1. perovskite CaH3Pd [Pm-3m]: r²SCAN electrical resistivity at 300 K 4.3 micro-ohm cm
2. LuRh [Pm-3m]: r²SCAN electrical resistivity at 300 K 3.5 micro-ohm cm
3. LuThAsS [R3m]: r²SCAN electrical resistivity at 300 K 42.1 micro-ohm cm
4. C2NZr3 [I4/mmm]: GGA-PBEsol electrical resistivity at 300 K 14.9 micro-ohm cm
5. PdSb3Ti2 [P-4m2]: r²SCAN electrical resistivity at 300 K 59.3 micro-ohm cm
6. H3IrSc [Cmcm]: r²SCAN electrical resistivity at 300 K 11.7 micro-ohm cm
7. B2 ScZn [Pm-3m]: r²SCAN electrical resistivity at 300 K 20.5 micro-ohm cm
8. MgP2Ru2 [I4/mmm]: GGA-PBEsol electrical resistivity at 300 K 25.3 micro-ohm cm
9. Se2TaTl [P63/mmc]: GGA-PBEsol electrical resistivity at 300 K 120.6 micro-ohm cm
10. B4CaRu [Cmmm]: GGA-PBEsol electrical resistivity at 300 K 24.9 micro-ohm cm
11. L12 In3Sc: GGA-PBEsol electrical resistivity at 300 K 14.4 micro-ohm cm
12. ThPdGa2 [Cmcm]: GGA-PBEsol electrical resistivity at 300 K 22.7 micro-ohm cm
13. CuP2Si [I-42d]: r²SCAN electrical resistivity at 300 K 42.2 micro-ohm cm
14. MgPt2Be [P4/mmm]: GGA-PBEsol electrical resistivity at 300 K 3.8 micro-ohm cm
15. LaLiPbSi [Cmcm]: GGA-PBEsol electrical resistivity at 300 K 25.0 micro-ohm cm
16. ordered K2.5Li2.5Sb [P3m1]: r²SCAN electrical resistivity at 300 K 12.5 micro-ohm cm
17. IrAl3 [P63/mmc]: r²SCAN electrical resistivity at 300 K 25.8 micro-ohm cm
18. Ge3LaTi [P63/mmc]: r²SCAN electrical resistivity at 300 K 28.8 micro-ohm cm
19. B4LuTh [P6/mmm]: r²SCAN electrical resistivity at 300 K 16.9 micro-ohm cm
20. Ca2NTl [Cmcm]: GGA-PBEsol electrical resistivity at 300 K 84.2 micro-ohm cm
21. AlCSc [Cmcm]: GGA-PBEsol electrical resistivity at 300 K 17.4 micro-ohm cm
22. YRu2Si2 [I4/mmm]: r²SCAN electrical resistivity at 300 K 15.4 micro-ohm cm
23. Al6ScTi [P4/mmm]: r²SCAN electrical resistivity at 300 K 10.9 micro-ohm cm
24. TaS [P-6m2]: GGA-PBEsol electrical resistivity at 300 K 19.9 micro-ohm cm
25. BaPtSi3 [I4mm]: r²SCAN electrical resistivity at 300 K 26.3 micro-ohm cm
26. PV [P-6m2]: r²SCAN electrical resistivity at 300 K 25.9 micro-ohm cm
27. P3Pt4SiSr4 [R3]: r²SCAN electrical resistivity at 300 K 207.1 micro-ohm cm
28. AlBaGa3 [I-4m2]: r²SCAN electrical resistivity at 300 K 28.2 micro-ohm cm
29. CdScZr [I4mm]: r²SCAN electrical resistivity at 300 K 35.5 micro-ohm cm
30. Li7Pd2 [P-3m1]: GGA-PBEsol electrical resistivity at 300 K 13.6 micro-ohm cm
31. As2Co2Na [I4/mmm]: r²SCAN electrical resistivity at 300 K 33.2 micro-ohm cm
32. fluorite-type H2La [Fm-3m]: GGA-PBEsol electrical resistivity at 300 K 15.9 micro-ohm cm; vs measured: resistivity = 30 μΩ cm (295 K)